Computed values

According to r²SCAN, rhombohedral barium titanate has a dν/dP of the highest-wavenumber mode of -4.1 cm-1/GPa, a Grüneisen parameter of the highest-frequency mode of -0.86, a lowest mode gamma of vibrations at 50 cm-1 or higher of -5.64 and a volumetric elastic modulus of 114 GPa. In the lab, it shows a bulk modulus of 124 GPa (rhombohedral perovskite, 175 K, high-pressure neutron powder diffraction).

At the r2SCAN+rVV10 level, AgGaSTe in Cc shows a dν/dP of the highest-wavenumber mode of 8.9 cm-1/GPa, a Grüneisen parameter of the highest-frequency mode of 1.55, a lowest mode gamma of vibrations at 50 cm-1 or higher of 0.1 and a volumetric elastic modulus of 58 GPa.